DFT results

When Bi$_{Se}$ (site 3 of 3) in tungsten sulfoselenide [No. 156] (16.7% Bi) is calculated with PBE+D3(BJ) (remark: doubtful), the net spin magnetic moment per cell is 0.225 Bohr magnetons and the highest spin moment of any atom is 0.085 Bohr magnetons.

We ran LDA on Cs2BiSbO4 [C2] (remark: doubtful: it relaxed to a cell whose proportions differ from the given one's by over 8%) and found that its computed maximum gap around the Fermi energy is 2.059 eV and its computed HOMO-LUMO gap is 2.059 eV.

When a (11-20) slab of Be2 Cd2 S3 Te1 [No. 156] (9.8 Å film) is calculated with PBE, the mean nearest-neighbour distance is 2.287 Å, the vertical distance between the film's topmost and bottommost nuclei is 9.795 Å and the shortest interatomic distance d$_{min}$ is 2.010 Å.

We ran PBE on a (0001) slab of niobium carbide [No. 194] (6.7 Å film) and found that its work function is 3.5 eV. Experiment gives NbC (Fm-3m) a work function of 4.02 eV (298 K).

We ran MACE-MPA-0 (machine-learned potential) on cubic perovskite lead titanate and found that its mean atomic volume is 13 Å³/atom. As measured, PbTiO3 (P4mm) has a volume of 12.67 Å³/atom (158 K, diffraction).

We ran HSE03 on a neutral O vacancy (site 1 of 4) in Mg4GeSiO8 [P3m1] (28-atom cell) and found that its computed maximum gap around the Fermi energy is 4.472 eV and its computed HOMO-LUMO gap is 4.472 eV.

When a (11-20) slab of Au1 Pd1 [No. 166] (8.5 Å film) is calculated with r2SCAN (remark: doubtful: it includes the strain energy of another functional's geometry), the surface formation energy is 1.5 J m-2.

We ran LDA on Sn2Re2AsS7 [Cm] (far pair) and found that its electronic density of states near the Fermi level (within about 0.4 eV) is 0.299 states/eV per atom.

We ran PET-OMat-S (machine-learned potential) on a (100) slab of Ba4 In2 S5 Te2 [No. 127] (8.5 Å film) and found that its surface formation energy is 0.3 J m-2.

When Nb1 O5 V1 [No. 1] is calculated with PBE, the a-axis lattice constant is 3.726 Å, the b-axis length is 4.099 Å and the c is 6.462 Å.

When a sheet of α-tin selenide [No. 62] (1 layer) is calculated with PBE, the EA is 3.3 eV. Experiment gives SnSe (orthorhombic (GeS-type, Pnma)) an electron affinity of 4.03 eV ((100) face, photoemission plus optical absorption).

When a (100) slab of As1 Te1 Ti1 [No. 71] (7.1 Å film) is calculated with PBEsol (remark: doubtful), the electronic density of states near the Fermi level (within about 0.2 eV) is 0.510 states/eV per atom.

We ran r2SCAN on a (110) slab of strontium hexaboride [No. 221] (8.9 Å film) and found that its surface formation energy is 3.0 J m-2.

We ran LDA on periclase (magnesium oxide) and found that its mean clamped-ion dielectric constant is 3.225, its polarization-averaged long-wavelength refractive index is 1.796 and its n$_{e}$ − n$_{o}$ is 0.000. In the lab, MgO (Fm-3m) shows an electronic permittivity of 2.95 (rocksalt, single crystal, 295 K, infrared reflectance) and a refractive index of 1.736 (fcc, at 589 nm).

We ran PBE on a (100) slab of Ge3 Sn1 [No. 31] (8.4 Å film, hydrogen-capped) and found that its EA is 3.6 eV.

When neutral v$_{N}$ (site 1 of 2) in beta-germanium nitride (28-atom cell, Ge-rich) is calculated with PBEsol, the formation enthalpy is 2.3 eV.